crystal  symmetry  system  functional  remark  result  measured
Al4Ga3As7  R3m  ordered R3m structure with 43% unlike-atom pairs  DFT (PBE)  -  density 4.224 g/cc; average distance from each atom to its closest neighbor 2.483 Å; a-axis lattice constant 4.059 Å; c 69.56 Å  -
TiPtSi  Pnma  (010) in-plane biaxial strain of +2%  r2SCAN+rVV10  -  atomic volume 14.9 Å^3/atom  -
low-temperature argyrodite Ag8SnSe6  -  (001) in-plane biaxial strain of +3%  r2SCAN meta-GGA  -  atomic volume 23.7 Å^3/atom  unstrained Ag8SnSe6 (Pmn21): volume = 22.80 Å³/atom (diffraction)
TiTaRu2  P4/mmm  -1% axial strain in the [001] direction  DFT (PBE)  without LO-TO splitting  highest Γ-point phonon frequency 258 cm^-1  -
InCr2Mn3O9  P63cm  -  r2SCAN meta-GGA  -  largest on-site spin moment 3.770 μB  -
CuAu-ordered GaInP2  P-4m2  (001) in-plane biaxial strain of +1.6%  PET-OMat-S (machine-learned potential)  -  strain energy per atom 3.677 meV atom⁻¹; average of the two in-plane principal stresses (tension taken as positive) 1.534 GPa  -
MgSc2C2  P-6m2  (0001) in-plane biaxial strain of +1%, no out-of-plane cell relaxation  AM05  -  min. optical phonon freq. at Γ (imag. as negative) 106.4 cm^-1  -
HfZrSe4  P21/c  -  DFT (PBE)  -  atomic volume 25.7 Å^3/atom  -
bcc Mo  -  -  r2SCAN meta-GGA  -  single-crystal elastic constant C44 107.0 GPa; ν (Hill average) 0.299; longitudinal wave velocity of the polycrystalline aggregate 6.622 km s⁻¹; polycrystalline transverse sound velocity 3.547 km s⁻¹; θ_D^el 471.2 K  C44 = 110 GPa (bcc), Poisson's ratio = 0.307, longitudinal speed of sound = 6475 m/s (293 K), transverse speed of sound = 3350 m/s (298 K), Debye temperature = 460 K (bcc)
Zr7V  P-6m2  -  BLYP  -  magnetic moment per atom 0.16 μB per atom  -
γ-LiAlO2  -  (001) in-plane biaxial strain of +1.6%  DFT-LDA  -  electron band mass 0.48 m₀  -
Ni2Tl3O4  Fddd  -  r2SCAN meta-GGA  -  largest on-site spin moment 1.680 μB  -
Ta3AlC2 MAX phase  -  (0001) in-plane biaxial strain of +2%  DFT (PBE)  -  density of electronic states g(E) within roughly 0.4 eV on either side of the Fermi level 0.261 states/eV per atom  -
Bi-V  -  -  DFT (PBE)  -  density of electronic states g(E) within roughly 0.2 eV on either side of the Fermi level 0.678 states/eV per atom; mean carrier speed at the Fermi energy 13.14 10⁵ m/s  -
In2PAs  P-4m2  -1% biaxial strain in the (110) plane  DFT (PBE)  -  atomic volume 27.8 Å^3/atom  -
VN  Fm-3m  lattice fixed to that of NbN  r2SCAN meta-GGA  -  magnetic moment per atom 0.92 μB per atom  -